* CdPbSeTe [P3m1], at 4.5 GPa: r²SCAN+D3(BJ) unit-cell parameter a 4.178 Å, length of lattice vector c 15.71 Å, density 7.357 g/cm^3, mean NN distance 2.758 Å, d_min(Pb–first shell) 2.775 Å, longest Pb bond length in the first coordination shell 2.978 Å
* beta-silicon nitride [P6₃/m]: r²SCAN+D3(BJ) direction-averaged optical dielectric constant 4.005, n∞ (orientational average) 2.001, double refraction (ne − no) 0.020; vs expt.: electronic permittivity 4, refractive index 2.05 (β, at 589 nm, least principal value)
* Mg4GeTe3S2 [Cm]: DFT-PBEsol E_form -0.85 eV/atom
* RuCuIr2 [Fm-3m]: MS-B86bl E_form 0.42 eV/atom
* Au₃Ge [Pm3̄m]: rSCAN DOS within ~0.2 eV of EF 0.282 states/eV per atom
* LiTaF6 [Fm-3m]: DFT-HSE06 lowest optical phonon frequency at Γ (imaginary shown as negative) 17.47 1/cm
* MgHg₂MnTe₄ [P4̄m2]: DFT-r2SCAN (remark: not the ground state) maximum atom-resolved spin moment 4.546 μB
* ordered Ga₀.₅Al₀.₅P [P4̄m2], (110) biaxial strain, ε = -1.6%: DFT-r2SCAN strain energy 5.124 meV per atom, avg. in-plane stress (+ = tension) -2.476 GPa
* ScPdAs [F4̄3m]: DFT-HSE06 computed bandgap energy 0.78 eV
* Hf₂V₃Co [R3̄m], +2% [112̄0] uniaxial strain, lateral dimensions fixed: DFT-PBEsol (remark: without LO-TO splitting) highest Γ-point phonon frequency 319 1/cm
* K2NiF4-type Rb₂MgF₄ [I4/mmm]: PET-MAD-S 1.6 (machine-learned potential) E_form -3.39 eV/atom
* silver carbonate (Ag₂CO₃) [P2₁/m], shear strain of +1.5% between the [001] and [010] directions: DFT-HSE06 lowest optical phonon frequency at Γ (imaginary shown as negative) 18.63 1/cm